DFT (LDA) run on Zn3SSeTe (Imm2), (100) face, film 8.1 angstroms in thickness finished: conduction band minimum below the vacuum level = 4.08 eV
rVV10 run on In3Se4 (R-3m), Pd substituting for In (3-fold site), 1 in 12 finished: electronic density of states near the Fermi level (within about 0.4 eV) = 0.246 states/eV per atom
DFT (r2SCAN) run on Y6In2O (Fm-3m), point defect V_Y (q = 0), 36-atom host supercell finished: electronic density of states near the Fermi level (within about 0.4 eV) = 0.859 states/eV per atom
DFT (LDA) run on β-TeI (C2/m) finished: cell volume per atom = 35.5 Å3/atom [measured: volume = 37.97 Å³/atom (diffraction)]